Computed values

At the HSEsol level, In3NAsSb (space group Cm) (Cm order with 33% unlike pairs) shows a computed band gap of 0.0 eV.
According to rev-vdW-DF2, Al4 Ga3 In1 Se8 (space group P3m1) has a directionally averaged hole effective mass (harmonic mean) of 0.394 m_e.
At the r²SCAN level, Al5 In1 Rb4 (space group Imm2) shows an atomic volume of 33 Å³ per atom.
At the HSE level, BaVNiP2 (space group I-4m2) (+2% biaxial strain in the (001) plane) shows a DOS within ~0.2 eV of E_F of 0.123 states/eV per atom, a spin polarization near the Fermi level of 89.86 % and a largest local spin magnetic moment μ_spin of 1.714 μ_B.
According to MACE-MPA-0 (machine-learned potential), As1 Ga4 P6 Sb3 (space group R3m) has a heat of formation of -0.1 eV/atom.
At the r²SCAN level, sperrylite (PtAs2) shows an atomic volume of 18 Å³ per atom. When PtAs2 (Pa-3) is measured, the volume is 17.71 Å³/atom (diffraction).
At the MVS level, Cd3PbSeTe3 (space group P3m1) (on the lattice of Cd3HgSeTe3) shows a computed direct band gap of 1.615 eV.
According to r²SCAN, Ag1 Ge2 Te3 (space group C2/c) has an atomic volume of 26 Å³ per atom.
According to GGA-PBEsol, Bi5 In1 Mg2 (space group I4/mmm) has a crystal density of 8.947 g/cm^3, a mean nearest-neighbor separation of 3.391 Å, an a-axis lattice constant of 6.899 Å, a unit-cell parameter c of 9.424 Å and an avg. NN distance at the Mg site (12 neighbors) of 3.411 Å.
According to GGA-PBEsol, PtAuPb2 (space group P-3m1) has a heat of formation of -0.1 eV/atom.
At the HSE06+D3 level, C7H5NO5 (space group P-1) (under biaxial strain of -0.75% in the (001) plane) shows an atomic volume of 10 Å³ per atom. In experiments on unstrained C7H5NO5 (P-1), the volume is 9.91 Å³/atom (120 K, diffraction).
At the GGA-PBEsol level, TaSiC2 (space group P3m1) (+0.8% biaxial strain in the (0001) plane) shows an atomic volume of 12 Å³ per atom.
At the r²SCAN+D3(BJ) level, F4 P1 (space group P1) (in the unit cell of AsF4) (remark: doubtful) shows an effective mass of electrons of 1.70 m_e.
According to WC, α-alane (AlH3) has a directionally averaged hole effective mass (harmonic mean) of 0.997 m_e.
According to GGA-PBEsol, Ba1 Bi1 O6 Sb1 (space group P312) has a G_Hill of 35.23 GPa, a Young's modulus (Voigt–Reuss–Hill average) of 92.68 GPa, a c11 of 177.2 GPa, a c12 of 92.45 GPa and a c13 of 47.52 GPa.
At the HSE level, C10H14O4Pt (space group P-1) (under biaxial strain of -1% in the (001) plane) shows a computed direct band gap of 3.594 eV.